DFT results

formula	space group	case	functional	remark	result	experiment
cubic BP	-	-1% axial strain in the [111] direction	GFN1-xTB (tight binding)	-	volume 11.9 Å³/atom	unstrained BP (F-43m): volume 11.68 Å³/atom (diffraction)
Er2GdOsGe3	Cmcm, #63	-	PBE+U	-	lattice constant a 4.178 Å; lattice constant b 10.45 Å; lattice constant c 13.39 Å	-
AgInCuSn	Pm, #6	under 0.5 GPa pressure	PBE	-	calculated band gap 0.00 eV	-
CuZrO3	R3, #146	-	PBEsol	not the ground state	net magnetic moment 0.00 μB/atom	-
Cs2Cu2Cl3I3	Cm, #8	-	LAK	-	net magnetic moment 0.17 μB/atom	-
WMoAl10	P312, #149	-	PET-MAD-S 1.6 (machine-learned potential)	-	elastic constant C44 93.19 GPa	-
MgZn2Te3	P6_3mc, #186	-	MACE-MPA-0 (machine-learned potential)	-	volume 31.5 Å³/atom	-
HfNBr	Pmmn	-	PBE+D3(BJ)	-	volume 21.0 Å³/atom	volume 21.12 Å³/atom (diffraction)
KMnO2	I-42d	-	LDA	doubtful	density of states within about 0.2 eV of the Fermi level 0.293 states/eV per atom	-
FeNiB	Ima2, #46	under 4 GPa pressure	PBE	-	density of states within about 0.2 eV of the Fermi level 0.774 states/eV per atom; spin polarisation near the Fermi level -33.10 %; largest spin moment on one atom 1.843 μB	-
Ba3B2Mn3O12	P-62m	-	PBE+U	-	net magnetic moment 0.45 μB/atom	-
CdSn2CuO4	Pmm2, #25	under 6 GPa pressure	PBE+D3(BJ)	-	lattice constant a 5.452 Å; lattice constant b 5.453 Å; lattice constant c 3.788 Å; density 7.040 g/cm³; mean distance to the nearest neighbour 2.053 Å	-
SrTiO3	Amm2, #38	-	PBE	-	energy relative to the P4mm structure -0.26 meV/atom	-
CuZn2ScSe4	I-42m	-	PBE	without LO-TO splitting	highest zone-center phonon frequency 271 cm-1	-
SnGe4Te5	I4/mmm, #139	under 2 GPa pressure	PBE	-	volume 27.3 Å³/atom	-
MnFePtNi9	P3m1, #156	(0001)-plane biaxial strain: -2.4%	PBE	-	net magnetic moment 0.97 μB/atom	-
CsAsF6	R-3, #148	keeping the CsSbF6 lattice	PBE	-	lowest optical phonon at the zone centre (negative if imaginary) 25.27 cm⁻¹	-
rocksalt SnTe	-	(110)-plane biaxial strain: +2%	r²SCAN	-	energy relative to the unstrained cell 7.038 meV/atom; mean in-plane stress, positive in tension 1.714 GPa	-
CrMoN2	P6_3/mmc, #194	P-3m1 ordered phase, 25% dissimilar pairs	PBE	doubtful	density 8.030 g/cm³; mean distance to the nearest neighbour 2.072 Å	-
Cs2O6IBr	Cm, #8	(001)-plane biaxial strain: -1%	PBEsol	-	volume 19.4 Å³/atom	-
Sc3B5As8	Pm, #6	-	r²SCAN	-	density 4.616 g/cm³; mean distance to the nearest neighbour 2.123 Å; lattice constant a 9.020 Å; lattice constant b 3.439 Å; lattice constant c 9.150 Å; β of the conventional cell 92.48 °	-
SnPtS3Se	Ima2, #46	-	SevenNet-0 (machine-learned potential)	-	formation energy -0.33 eV/atom	-
ZrMoO5	I4mm, #107	under 4 GPa pressure	PBEsol	doubtful	hole mass (harmonic mean over directions) 1.522 m_e	-
AlAg	R-3m, #166	keeping the AlCu lattice	SevenNet-0 (machine-learned potential)	without LO-TO splitting	highest zone-center phonon frequency 437 cm-1	-